Computed values

| crystal | space group | case | functional | result | measured |
|---|---|---|---|---|---|
| c-BN | - | +2.4% uniaxial strain along [110], other dimensions held | LDA | directional harmonic mean hole mass ⟨1/m$_{h}$*⟩⁻¹ 0.581 mₑ; elastic strain energy 9.561 meV per atom; tension-positive uniaxial stress 21.61 GPa | - |
| NbSiAs | P4/nmm | -1% biaxial strain in the (001) plane | PBEsol | lattice constant a 3.440 Å; c-axis length 7.919 Å; ρ 6.944 g cm⁻³; mean nearest-neighbour distance 2.579 Å; shortest As–neighbor distance in the first coordination shell 2.657 Å; longest As bond length in the first coordination shell 3.000 Å | unstrained NbSiAs (P4/nmm): a = 3.491, c = 7.899 Å |
| Ca3Ga3SnGe2H3 | R3 | - | PBEsol | V/N 18 A^3/atom | - |
| rock-salt HfC | - | at 12 GPa | PET-OMAD-S (machine-learned potential) | V/N 12 A^3/atom | - |
| MgPbSe$_{2}$ | P4/mmm | - | PBEsol | V/N 25 A^3/atom | - |
| bcc Na | - | - | r2SCAN | D(E) averaged from about 0.2 eV below to about 0.2 eV above E$_{F}$ 0.443 states/eV per atom; mean magnitude of the group velocity on the Fermi surface 11.16 10⁵ m/s; intraband plasma frequency ω$_{p}$ (isotropic average) 6.100 eV; product of resistivity and electron mean free path, averaged over directions 14.37 10⁻¹⁶ Ω m² | plasma energy = 5.71 eV (bcc, optical) |
| beta-brass (CuZn) | - | at 12 GPa | PBEsol | room-temperature resistivity 3 uOhm cm | CuZn (Pm-3m) at ambient pressure: resistivity = 5 μΩ cm |
| InAlPAs | P3m1 | - | PBEsol | c$_{33}$ 140.9 GPa; c$_{44}$ 27.71 GPa; polycrystalline Poisson's ratio ν (Hill average) 0.288; empirically predicted hardness H$_{V}$ 5.175 GPa; longitudinal sound velocity v$_{l}$ (polycrystalline) 5.191 km s⁻¹; isotropic aggregate V$_{S}$ 2.832 km s⁻¹ | - |